First-principles data

Mg3Pt2In2 (space group R-3m) was studied in r2SCAN, where its N(E) within ~0.2 eV of E_F equals 0.279 states/eV per atom, its shear modulus (VRH average) equals 28.88 GPa, its modulus of elasticity (Hill average) equals 78.79 GPa, its elastic constant C11 equals 165.8 GPa, its elastic constant C12 equals 125.3 GPa and its elastic constant C13 equals 39.35 GPa.
trigonal MoHf4Se8Te2 (space group P3m1, no. 156) was studied in rev-vdW-DF2, where its calculated band-gap energy equals 0.0 eV.
rhombohedral MoCs3O3H3 (space group R3, no. 146) was studied in HSE06, where its electron effective mass equals 1.01 m_e.
In the lab, Au2BaP4 (Fddd) at ambient pressure shows a volume of 22.54 Å³/atom (293 K, diffraction). orthorhombic Au2BaP4 (space group Fddd, no. 70) (under 2 GPa pressure) was studied in PET-OMAD-S (machine-learned potential), where its mean atomic volume equals 21 Å³/atom.
Within PBEsol, orthorhombic AgTa2 (space group Fmmm, no. 69) (in the Ta2Zn lattice) is found to have a N(E) within ~0.2 eV of E_F of 0.678 states/eV per atom, an average v_F of 4.714 10⁵ m/s, a shear modulus (VRH average) of 69.27 GPa, a modulus of elasticity (Hill average) of 188.2 GPa, a Hill-averaged Poisson ratio of 0.358 and a polycrystalline longitudinal elastic wave velocity v_l of 4.461 km s⁻¹.
monoclinic Cu5NiRu2 (space group C2/m, no. 12) was studied in PET-OMat-S (machine-learned potential), where its formation enthalpy equals 0.2 eV per atom.
Within PBEsol, rhombohedral TaCoNi2O6 (space group R3, no. 146) is found to have a formation enthalpy of -1.5 eV per atom.
Within GLLB-SC, cubic TlBiF6 (space group Fm-3m, no. 225) (+1.2% axial strain in the [001] direction) (remark: doubtful: the differences between the cells may be largely numerical noise or rounding) is found to have an electron effective mass of 0.50 m_e.
Within rSCAN, Ti3Pt3Si2Ge (space group P-6) is found to have a calculated band-gap energy of 0.0 eV.
Within PBEsol, tetragonal Al2PtCo2IrMn2 (space group P-4m2, no. 115) is found to have an elastic constant C13 of 183.6 GPa, an elastic constant C33 of 283.7 GPa, an elastic constant C44 of 137.7 GPa, a maximum site-projected spin moment of 3.171 μ_B, a Hill-averaged Poisson ratio of 0.316 and a polycrystalline longitudinal elastic wave velocity v_l of 5.550 km s⁻¹.
Within PET-MAD-S 1.6 (machine-learned potential), trigonal Zn5Pb3S6Se2 (space group P3m1, no. 156) is found to have a mean atomic volume of 25 Å³/atom.
In the lab, Mg0.5Zn0.5O (alloy, P63mc) shows a band gap of 4.5 eV (film). Within r2SCAN, trigonal ordered Mg0.5Zn0.5O (space group P3m1, no. 156) (-1.5% axial strain in the [11-20] direction) is found to have a calculated direct band gap of 2.276 eV.